PET-OMat-S (machine-learned potential) gives Cr2Cu4Al5In3 (#5) a volume of 16.9 Å³ per atom.
Experiment gives C6H9N5Pd (P-1) at ambient pressure a volume of 10.02 Å³/atom (150 K, diffraction). r2SCAN+D3(BJ) predicts that C6H9N5Pd (P-1) (at 4 GPa) has a volume of 8.3 Å³ per atom.
DFT (PBEsol) gives Li2EuGeS4 (#121) (biaxial ε∥ = +0.75%, (100) plane) a volume of 19.8 Å³ per atom.
SevenNet-0 (machine-learned potential) gives Ag9Au (P4/m) a volume of 18.1 Å³ per atom.
PET-MAD-S 1.6 (machine-learned potential) gives BaCaSeTe (#160) a volume of 34.3 Å³ per atom.
DFT (PBEsol) predicts that V5Ge (#189) has a volume of 13.3 Å³ per atom.
SevenNet-l3i5 (machine-learned potential) predicts that MgY2Ni4Si3 (#115) (biaxial ε∥ = +0.5%, (110) plane) has a volume of 15.6 Å³ per atom.
As measured, unstrained AgAlO2 (P63/mmc) has a volume of 11.09 Å³/atom (diffraction). hybrid DFT (HSE06) gives 2H delafossite silver aluminium oxide (biaxial ε∥ = -1.2%, (11-20) plane) a volume of 10.8 Å³ per atom.
PET-OMat-S (machine-learned potential) gives Pd6Si (#123) (under 6 GPa) a volume of 14.9 Å³ per atom.
DFT (PBEsol) gives Y4PtGa3 (#44) (under 1 GPa) a volume of 22.4 Å³ per atom.
PET-OMat-S (machine-learned potential) gives ReNi5Al (#123) a volume of 12.5 Å³ per atom.
r2SCAN+rVV10 gives Pt3AgCu2Al2 (#47) a volume of 13.9 Å³ per atom.